{"compound": "non-crystalline In–Ga–Zn oxide with [In]:[Ga]:[Zn] = 10:1:1", "system": "O atom (bonded to 3 In and 1 Zn at 2.10 to 2.20 Å), quenched structure 1, no defects", "method": "LAK on r2SCAN geometries", "remark": "such values missed their lab check; a learned potential made the glass", "¹⁷O quadrupole coupling C_Q (eQV_zz/h) [MHz]": -1.77}
{"compound": "disilicon dinitride oxide", "space_group": "Cmc2₁", "system": "carbon substitutional on nitrogen next to an oxygen monovacancy (CN–VO), charge 0, spin 1/2, about C1 symmetry, nucleus: Si with 2 N at 1.76 to 1.77 Å and 1 C at 1.84 Å, 1.84 Å from the atom with the most spin", "method": "r2SCAN on HSE06 geometries", "Voronoi atomic spin population ρ [electrons]": 0.008}
{"compound": "gaseous ZnMeI", "system": "name: iodo(methyl)zinc", "method": "binary-encounter-Bethe (BEB) theory on Hartree-Fock orbitals with an ωB97M-V threshold", "remark": "not checked against measurements", "total electron-impact ionization cross section at 10 eV [Å²]": 0.267, "total electron-impact ionization cross section at 12 eV [Å²]": 1.39, "total electron-impact ionization cross section at 15 eV [Å²]": 3.21, "total electron-impact ionization cross section at 20 eV [Å²]": 5.93, "total electron-impact ionization cross section at 30 eV [Å²]": 9.05, "total electron-impact ionization cross section at 50 eV [Å²]": 11.1}
{"compound": "ruthenium", "space_group": "P6₃/mmc", "system": "free-standing wire, 0.8 nm across and running along [0001],, 16 atoms/cell", "method": "r2SCAN", "fractional coordination loss 1 − ⟨Z⟩/Z_bulk of the ideal cut (neighbors within 3.17 Å) [%]": 31, "fraction of atoms with CN < CN_bulk in the ideal bulk-truncated structure [%]": 88}
{"compound": "gas-phase ion-pair formation e⁻ + AlF3(thf) → AlF2(thf)⁺ + F⁻ + e⁻", "system": "thf: tetrahydrofuran", "method": "B2GP-PLYP-D3(BJ)//ωB97X-D3(BJ)", "remark": "not checked against measurements", "thermochemical threshold at 0 K [eV]": 9.47}
{"compound": "all-amorphous HfO₂-on-InGaZnO₄ stack", "system": "In atom (bonded to 5 O at 2.19 to 2.35 Å and 1 Ga at 2.96 Å; 1.9 Å from the defect's centre; 4.7 Å into the amorphous InGaZnO4 from the interface) at an O vacancy (charge 0; 6.5 Å into the amorphous InGaZnO4 from the interface) in a stack", "method": "PBEsol ΔSCF on HSE06 geometries", "remark": "atoms' shifts narrowly missed their lab check; one small model of the interface", "core-level shift (CLS) of In 3d from its mean binding energy inside the pristine (defect-free) amorphous InGaZnO₄ [eV]": -0.04, "In 3d core-level shift in the initial-state approximation, relative to the average for atoms inside the amorphous InGaZnO₄ in the absence of the defect [eV]": 0.32, "total minus initial-state In 3d BE shift, both measured from the mean line inside the amorphous InGaZnO₄ with the defect absent [eV]": -0.36}
{"compound": "Au2ScAl", "space_group": "Fm-3m", "method": "r2SCAN", "lattice parameter a [Å]": 6.549, "measured": "a = 6.526 Å (polycrystal, powder X-ray diffraction)"}
{"compound": "Co5/Al(111)", "system": "energetically preferred flat adsorption geometry", "method": "r2SCAN+rVV10", "shortest Co-Co bond length in the cluster [Å]": 2.37, "nearest-neighbor distance to a surface Al atom [Å]": 2.37, "Hirshfeld net spin population N↑ − N↓ of the cluster [Bohr magnetons]": 8.6, "E_adh, frozen free-cluster reference (positive = bound) [eV]": 9.83}
{"compound": "an N dangling bond (backed by two Al and one Ga) near the interface of Si3N4 on the polar faces of Al0.25Ga0.75N", "system": "0.8 Å into the Al0.25Ga0.75N from interface 2, the N face, (000-1), of Al0.25Ga0.75N against Si3N4, total charge 0, reaction: N-H + H′2 → N-H′ + HH′", "method": "r2SCAN", "remark": "one path at one site in one model; an end point may not be fully relaxed; the path dips below its end; not checked against measurements", "ΔE_rxn [eV]": 0.00}
{"compound": "otherwise H-terminated Ge(001)-2×1", "system": "band of the antisymmetric deformation of GeH3 bonded to Ge (2 modes per cell) at the reacting site before the step GeH3* → GeH* + H2(g) (at the two atoms of one dimer (Ge-GeH3 and Ge-H)), cell area 2.6 nm²", "method": "PBEsol", "remark": "not checked against measurements", "IR band intensity per simulation cell (electric field along the surface normal) [km/mol]": 0.3}
{"compound": "amorphous GaF₃", "system": "reaction Ga* + F* + Al(CH3)3(g) → Ga(CH3)* + AlF(CH3)2(g) at a top Ga atom (originally bonded to 5 F), 1.39 nm² surface cell", "method": "ωB97M-V//r2SCAN+rVV10", "remark": "not checked against measurements; one site of one small amorphous model", "ligand uptake energy (negative = exothermic) [eV]": -1.79}
{"compound": "gaseous GaO(OH)", "system": "name: hydroxooxogallium", "method": "r2SCAN-D4//ωB97X-D3(BJ)", "remark": "not checked against measurements", "vertical IP [eV]": 10.12, "adiabatic ionization potential [eV]": 9.91, "vertical electron affinity (VEA) [eV]": 0.67, "EA_adiab [eV]": 1.35, "vertical detachment energy of the anion [eV]": 2.47}
{"compound": "low-density non-crystalline InGaZnO₄ (mass density 4.75 g/cm³)", "system": "Ga atom (bonded to 5 O at 1.85 to 2.15 Å), quenched structure 8, no defects", "method": "HSE06 on r2SCAN geometries", "remark": "such values missed their lab check; a learned potential made the glass", "NQCC C_Q for Ga-71 [MHz]": -25.2}
{"compound": "amorphous Si3N4 with 4.3 NH2 and 4.3 NH per nm²", "system": "etch step (*N)2SiF2 + H2O(g) → (*N)SiF2(OH) + *NH (H2O breaking the Si-N back bond; once the site has reacted with 1 HF; the site also has a dative bond to *NH), at the Si that starts bonded to F at 1.64, F at 1.68, N at 1.86, N at 1.96 and N at 1.97 Å, whose 1.96 Å bond breaks, 1.16 nm² cell", "method": "RPBE//r2SCAN+rVV10", "remark": "not checked against measurements; one patch of a glass that a learned potential made; one site of one small amorphous model; the surface is metastable, as it has a lower form", "pre-reaction adsorption energy (negative = favorable) [eV]": -0.22}
{"compound": "dissociation step *CNH → *NH + *C on the (111) facet of Ni", "method": "rev-vdW-DF2", "remark": "not checked against measurements", "energy of reaction with all species adsorbed separately [eV]": 0.13}
{"compound": "amorphous Ga-Zn oxide (Ga:Zn = 1:5)", "system": "Zn atom (bonded to 4 O; to 3 O without the defect; 3.63 Å from the defect) at an O vacancy holding one H (charge -1; as H on metal; the missing O was bonded to 4 Zn; nearest metals Zn at 1.8 Å, Zn at 1.8 Å, Zn at 2.2 Å, Zn at 2.7 Å and Zn at 3.3 Å)", "method": "HSE06 on r2SCAN geometries", "remark": "such values missed their lab check; a learned potential made the glass; metals trap two of the electrons, and in HSE06 such forms are almost never as stable as charge +1", "electric quadrupole interaction constant C_Q(⁶⁷Zn) [MHz]": 22.1}
{"compound": "m-hafnium oxide", "system": "carbon substitutional on oxygen next to a carbon substitutional on oxygen (CO–CO), charge +2, at a 3-fold site of O, C1 symmetry, local vibrational mode: the only one, mainly a stretch of C-C", "method": "PBEsol at r2SCAN's lattice", "remark": "its lab check passed, but had no case like this", "harmonic frequency ω [cm-1]": 1857}
{"compound": "polar orthorhombic (Pca21) HfO₂ with Ta on 3.12% of the cation sites and N on 1.56% of the anion sites", "system": "fully relaxed (zero stress), one Hf₃₁TaO₆₃N SQS realization, single ferroelectric domain, Voigt axes 1 ∥ long lattice vector and 3 ∥ P counted from fluorite", "method": "LDA", "remark": "not checked against measurements", "piezoelectric charge constant d33 [pm/V]": -2.3, "piezoelectric charge constant d31 [pm/V]": -1.7, "piezoelectric charge constant d32 [pm/V]": -1.8, "piezoelectric charge constant d15 [pm/V]": -1.9, "piezoelectric charge constant d24 [pm/V]": 7.6, "d33,f with in-plane substrate clamping, along c [pm/V]": -3.46}
{"compound": "Si₃H₈ adsorbed on the ScSi (010) face terminated by scandium and silicon (c axis shortest, b axis longest)", "method": "detailed balance with unit sticking on rev-vdW-DF2", "remark": "this method missed its lab check on binding energies; some starts fell apart, so it may be short-lived", "log10(k_des/s⁻¹) at 200 °C": -4.9, "log10(k_des/s⁻¹) at 300 °C": -0.6, "log10(k_des/s⁻¹) at 400 °C": 2.4}
{"compound": "silicon", "space_group": "Fd3̄m", "system": "Li interstitial at an extrinsic (111) SF, in the q = +1 charge state", "method": "r2SCAN (VASP)", "remark": "not checked against measurements", "segregation energy at the most favorable site in or next to the fault (negative if bound) [eV]": -0.136}
{"compound": "monoclinic P21/c Hf₀.₅Zr₀.₅O₂ with 6.25% cation-site Ga doping and 1.56% of O sites vacant for charge compensation", "system": "unstressed, disorder represented by a single Hf₁₅Zr₁₅Ga₂O₆₃ quasirandom cell", "method": "r2SCAN", "remark": "not checked against measurements", "energy difference from the polar Pca2_1 phase, E − E(Pca2_1) [meV per formula unit]": -50.3}
{"compound": "clean Mo(110)", "system": "reaction [C5H4N]* + Mo(CO)6 → [C5H4N]Mo(CO)5* + CO at a full inhibitor layer of pyridine (bound by pyridine → C5H4N* + ½ H2; 4.6 per nm²), 1.54 nm² supercell", "method": "r2SCAN+rVV10", "remark": "not checked against measurements; a higher saddle may lie on the way; from a constrained structure, not a true saddle", "apparent activation energy relative to the separated reactants [eV]": 2.84, "activation energy from the adsorbed state [eV]": 3.28}
{"compound": "conversion of singlet distorted octahedral [NbO(NH₃)(OH)₃(H₂O)] to singlet trigonal bipyramidal [NbO(NH₃)(OH)₃] in aqueous solution", "system": "balancing H2O in the liquid state", "method": "LC-ωPBE-D3(BJ)/SMD//B3LYP-D4 with no outer waters", "remark": "not checked against measurements", "standard Gibbs energy change (ΔG°, 25 °C) [kJ mol⁻¹]": -2.3}
{"compound": "CH₃C(CH₂)NCHC* → CH₂C(CH₂)NCHC* + H* on the Si-terminated NiSi₂(111) surface", "method": "rev-vdW-DF2", "carbon-hydrogen distance in the activated complex (bond being broken) [Å]": 1.65, "magnitude of the TS imaginary frequency with the slab atoms held fixed [cm-1]": 697, "q_Bader(ads) at the TS [e]": -2.31, "ZPE(TS) − ZPE(reactant state) [eV]": -0.15}
{"compound": "SiCl₃ bound to the silicon-terminated (101̄1) face of hexagonal-phase MoSi₂", "method": "r2SCAN+rVV10//rev-vdW-DF2", "remark": "the same calculation in rev-vdW-DF2 missed its lab check", "formation energy taking HCl(g), SiH₄(g) and H₂(g) as reference states [eV]": -3.15}
{"compound": "non-crystalline In–Ga–Zn oxide with [In]:[Ga]:[Zn] = 1:3:6", "system": "O atom (bonded to 1 Ga and 2 Zn at 1.81 to 1.89 Å), quenched structure 4, no defects", "method": "HSE06 on r2SCAN geometries", "remark": "such values missed their lab check; a learned potential made the glass", "¹⁷O quadrupole coupling C_Q (eQV_zz/h) [MHz]": 5.18}
{"compound": "Co_ad on free-standing ML 2H-WS₂", "method": "r2SCAN+rVV10", "most stable charge state for E_F at midgap [e]": 0.00}
{"compound": "amorphous In-Zn mixed oxide with a molar In-to-Zn ratio of 2:1", "system": "In atom (with a share of the trapped electrons; neighbours O at 2.19, 2.20, 2.30, 2.32 and 2.32 Å; nearest metal In at 3.04 Å; 2.42 Å from the defect) at interstitial H (charge -1; as a hydroxyl; nearest metals In at 2.3 Å, Zn at 2.3 Å, In at 2.4 Å, In at 2.5 Å and In at 2.9 Å)", "method": "HSE06 on r2SCAN geometries", "remark": "such values missed their lab check, which had only other elements; a learned potential made the glass; it may ionize in a larger cell; metals trap two of the electrons, and in HSE06 such forms are almost never as stable as charge +1; includes a lasting rearrangement of the glass; the sign means little, as η is near 1", "¹¹⁵In NQCC (C_Q) [MHz]": 164, "η_Q": 0.89}
{"compound": "reaction Rh(CH2CHCH2)(CO)2(g) → Rh(s) + 1/2 CH3CHCH2(g) + 1/2 CH2CCH2(g) + 2 CO(g)", "method": "ωB97M-V with measured sublimation enthalpies", "remark": "this method missed its lab check", "change in enthalpy on reaction, ΔH, at 298 K [eV]": 0.41}
{"compound": "bare Pd(111)", "system": "etch step CH3Cl(g) → CH3 (on 1 Pd) + Cl (on 3 Pd) (CH3Cl breaking its C-Cl bond), 1.05 nm² cell", "method": "r2SCAN+rVV10", "remark": "not checked against measurements; r2SCAN+rVV10's magnetism here may be an artefact", "activation barrier relative to the adsorbed state [eV]": 0.80, "E_TS relative to the separated reactants [eV]": 0.13, "transition-state energy relative to the final state, E_TS − E_FS [eV]": 1.72, "effective activation energy E_a,eff (largest uphill climb from any state to a later one) [eV]": 0.80}
{"compound": "zirconium disilicide", "space_group": "Cmcm", "system": "(010)-oriented surface, outer planes as cut: Zr/Si2/Zr/Si at depths of 0.0/2.1/4.3/5.0 Å, axes: 3.7 × 14.8 × 3.7 Å", "method": "optB88-vdW//rev-vdW-DF2", "remark": "not checked against measurements", "work function φ [eV]": 3.8, "measured": "ZrSi2 (Cmcm): work function 3.95 eV"}
{"compound": "one Mo atom on free-standing monolayer h-BN with a four-atom hole (one N and its three neighbours)", "method": "rev-vdW-DF2 on r2SCAN+rVV10 geometries", "remark": "the same calculation in r2SCAN+rVV10 missed its lab check", "maximum binding energy over all sites, relative to the free atom (positive = bound) [eV]": 9.66, "most favourable site energy, adatom on the perfect sheet taken as zero [eV]": -9.40}